First-principles data

trigonal ordered Mg0.5Zn0.5O [P3m1, trigonal] by PBE -> calculated smallest direct gap 1.734 eV; vs expt.: Mg0.5Zn0.5O (alloy, P63mc): band gap = 4.5 eV (film)
monoclinic SnGe3Si2N8 [Pm, monoclinic] by HSE06@PBE -> calculated smallest direct gap 3.360 eV